Formula & Symmetry & System & Theory & Remark & Result & observed \\
\hline
AgTi2(AsO4)3 & R-3c & - & HSE06 & - & theoretical E$_{g}$^dir 3.56 eV & - \\
PbIn2Zr2S4 & P-3m1 & - & PBEsol & - & mean atomic volume 23.9 Å³/atom & - \\
Na$_{5}$PbSb & No. 160 & - & r2SCAN & - & total magnetic moment per atom 0.00 μB/atom & - \\
Rb$_{3}$Mg$_{3}$H$_{2}$F$_{7}$ & No. 47 & - & r2SCAN+rVV10 & - & density 3.87 g/cm³; cohesive energy E$_{c}$ 4.12 eV atom⁻¹ & - \\
BaAu2O4 & Cmmm & - & r2SCAN & - & optical permittivity ε$_{opt}$ 4.41; lowest optical phonon frequency at Γ 69 cm⁻¹; frequency of the highest optical mode at the Γ point (LO–TO splitting included) 685 cm⁻¹ & - \\
delafossite CuScO$_{2}$ & No. 166 & - & r2SCAN & - & static dielectric constant κ 12.5 & - \\
BaCaNb$_{4}$O$_{8}$ & No. 13 & - & r2SCAN & - & enthalpy of formation -2.87 eV atom⁻¹ & - \\
fluorite-type PtGa2 & Fm-3m & - & phonons alone in r2SCAN, at 300 K & - & electron mean free path at 300 K 8.0 nm & - \\
BaGa2O3S & Imm2 & - & r2SCAN & - & static dielectric constant κ 11.8 & - \\
EuZnCl$_{4}$ & No. 88 & - & r2SCAN+rVV10 & - & mean atomic volume 24.4 Å³/atom & - \\
KAuS & No. 63 & - & HSE06 & - & mean atomic volume 29.0 Å³/atom & volume 26.89 Å³/atom (diffraction) \\
Al$_{9}$BAsN$_{9}$ & No. 156 & - & r2SCAN+rVV10 with independent particles and HSE06's gap, where absorption reaches 1 per μm & 2.61 eV above the gap & photon energy at which the absorption coefficient reaches 1 μm⁻¹ 3.99 eV & - \\
Cs$_{2}$AgNbS$_{4}$ & No. 70 & - & r2SCAN+rVV10 & - & mean atomic volume 31.7 Å³/atom & volume 32.21 Å³/atom (diffraction) \\
Ca2Mg2Hg & I4/mmm & - & r2SCAN & - & flat-surface absorptance averaged over the solar spectrum 24 %; −ε$_{1}$/ε$_{2}$ at 532 nm 2.04; reflectivity at 532 nm 79 %; visible light transmission (VLT) at 10 nm film thickness 39 %; polarised reflectance contrast ΔR at 532 nm 6 points & - \\
LiTaH4 & R-3m & element: H & PET-MAD, harmonic, on a structure that the potential relaxed and DFT didn't & - & frequency of the softest zone-centre optic mode with a machine-learning interatomic potential (negative when imaginary) 196 cm⁻¹; highest Γ-point phonon frequency without LO-TO splitting (machine-learning potential) 1587 cm⁻¹; lowest cell-doubling zone-boundary phonon frequency (MLIP, imaginary modes shown as negative) 49 cm⁻¹; frequency of the most unstable phonon mode with a machine-learned interatomic potential (negative, or 0 if all modes are stable) 0 cm⁻¹; phonon ω$_{max}$ (MLIP) 1616 cm⁻¹; average vibrational frequency calculated with a machine-learned force field 848 cm⁻¹ & - \\
CaP$_{5}$ & No. 2 & - & r2SCAN & - & mean atomic volume 21.1 Å³/atom & - \\
V$_{2}$RhAl$_{2}$ & No. 139 & - & r2SCAN & - & root-mean-square band velocity at E$_{F}$ 3.99 10⁵ m/s; maximum-to-minimum plasma frequency ratio 1.73 & - \\
LiLuS2 & R-3m & temperature: 300 & Boltzmann equation in PET-MAD, on a structure that the potential relaxed and DFT didn't & - & wave-like tunneling fraction of κ$_{L}$ at 300 K from the Boltzmann transport equation with a machine learning potential 5 %; MLIP-BTE ratio of four-phonon to total scattering for heat-conducting modes at T = 300 K 14 %; Λ at κ$_{cum}$/κ$_{L}$ = 0.5 (MLP-based phonon BTE, 300 K) 15.7 nm & - \\
PbFCl-type BaIF & - & temperature: 300 & Boltzmann equation in PET-MAD, on a structure that the potential relaxed and DFT didn't & - & average phonon thermal conductivity at 300 K from Boltzmann transport with an ML potential 1.50 W/m·K; largest principal value of the lattice thermal conductivity tensor at 300 K (machine learning interatomic potential, phonon BTE) 1.81 W/m·K; lowest principal lattice thermal conductivity (LTC) at 300 K from a phonon BTE calculation with a machine learning potential (MLP) 0.88 W/m·K; lattice thermal conductivity anisotropy ratio κ$_{max}$/κ$_{min}$ at 300 K (BTE, machine-learned potential) 2.05; Tr(κ$_{L}$)/3 of the isotope-pure crystal at 300 K from the phonon Boltzmann equation with an ML interatomic potential 1.50 W/m·K; mean relative phonon linewidth at 300 K (BTE, machine-learning potential) 4.0 % & - \\
KZn4AsP2 & R-3m & - & r2SCAN & - & mean atomic volume 20.6 Å³/atom & - \\
B2 YZn & - & - & r2SCAN & - & electrical resistivity of a square nanowire 8 nm wide at 300 K (r2SCAN) 52.1 uOhm cm & - \\
HfIrZn & No. 63 & - & a learned potential, which relaxed it where DFT didn't & - & MLFF-relaxed volume 16.70 Å³/atom; formation energy after relaxation with a machine-learned potential only -0.778 eV atom⁻¹; energy above the hull after geometry optimization with a machine-learning force field alone -90 meV per atom & - \\
NaIn$_{3}$Bi & No. 99 & - & r2SCAN+rVV10 & - & mean atomic volume 26.6 Å³/atom & - \\
CoScN & No. 123 & - & PBEsol & - & density 5.53 g/cm³; DOS(E$_{F}$) 0.60 per eV per atom & - \\
U$_{2}$NiGa$_{6}$ & No. 225 & - & r2SCAN & - & mean atomic volume 18.1 Å³/atom & - \\
Li3FeMoO5 & P-1 & - & r2SCAN & - & enthalpy of formation -2.08 eV atom⁻¹ & - \\
RaCaPb2F8 & I-4m2 & - & HSE06 & - & theoretical bandgap 5.97 eV & - \\
K$_{2}$Ag$_{3}$BH$_{4}$ & No. 146 & - & r2SCAN+rVV10 & - & transparency bandwidth above the lowest plasmon energy 0.20 eV; width of the hyperbolic energy window 2.24 eV; CIELAB chroma C*$_{ab}$ 11; lightness index L* 86; a* (+ red, − green) -4; CIELAB b* 10 & - \\
NaLi3(SO4)2 & P21 & - & r2SCAN & - & density 2.22 g/cm³; energy above the lowest-energy combination of other phases 15 meV per atom; cohesive energy E$_{c}$ 4.47 eV atom⁻¹ & - \\
Zr2BTe & P63/mmc & - & PBE & - & mean atomic volume 19.3 Å³/atom & - \\
LiF & No. 160 & - & r2SCAN & - & total magnetic moment per atom 0.00 μB/atom & - \\
A15 Nb3Ge & Pm-3n & - & r2SCAN & the magnetic order is undecided & total magnetic moment per atom 0.14 μB/atom & - \\